Formula & Space group & System & experiment & Theory & Remark & Calculated smallest direct gap [eV] \\
\hline
orthorhombic Al3AsNP & Imm2, #44 & - & - & DFT-PBEsol & - & 0.421 \\
vacancy-ordered double perovskite Br6Cs2Pt(1 1 0) surface & - & 7.8 Å thick layer & bulk Br6Cs2Pt (Fm-3m): optical gap = 1.88 eV (powder) & DFT (r2SCAN) & - & 1.889 \\
CdAs & Pbca & (001) surface, 8.0 Å film & - & hybrid DFT (HSE06) & - & 1.490 \\
trigonal Al2GaSb3(11-20) surface & P3m1, #156 & 8.8 Å thick layer & - & HSE06@PBE & - & 1.689 \\
cristobalite-like GeSe2(1 1 0) surface & I-42d, #122 & 8.2 Å thick layer & bulk GeSe2 (P21/c): band gap = 2.5 eV (crystalline) & DFT-PBEsol & - & 1.486 \\
monoclinic ILiOPb(0 1 0) surface & C2/m, #12 & 6.1 Å thick layer & - & HSE06@PBE & - & 3.743 \\
3R-MoSSe & - & - & - & HSEsol & - & 2.253 \\
tetragonal HfO4Zr(1 1 0) surface & I41/a, #88 & 7.1 Å thick layer & - & RPBE & - & 3.648 \\
HfO2 & - & (100) film, about 10 Å thick, with Se for the outermost O & - & DFT-PBEsol & - & 0.905 \\
trigonal K2PtSi2(11-20) surface & P-3m1, #164 & 5.7 Å thick layer & - & hybrid DFT (HSE06) & doubtful: the cells may differ in a second way, such as a distortion that only some of them made, so their differences needn't come from the stated change & 0.766 \\
orthorhombic Ga2PSb(1 0 0) surface & Pmn21, #31 & 8.3 Å thick layer & - & HSE03 & - & 2.036 \\
triclinic S4Se2Sn3 & P-1, #2 & - & - & PBE+D3(BJ) & - & 1.086 \\
rhombohedral CdPbSeTe(11-20) surface & R3m, #160 & 8.7 Å thick layer & - & GLLB-SC & - & 3.030 \\
LaYO3 & P3m1 & (11-20) surface, 7.6 Å film & - & DFT-PBE & - & 3.158 \\
LiNbO3-type LiO3Ta(11-20) surface & - & 5.2 Å thick layer & bulk LiO3Ta (R3c): smallest direct gap = 4.9 eV (298 K) & DFT-PBEsol & - & 3.924 \\
orthorhombic Cd2MgS3(1 0 0) surface & Pmn21, #31 & 8.2 Å thick layer & - & HSE06@PBE & - & 3.102 \\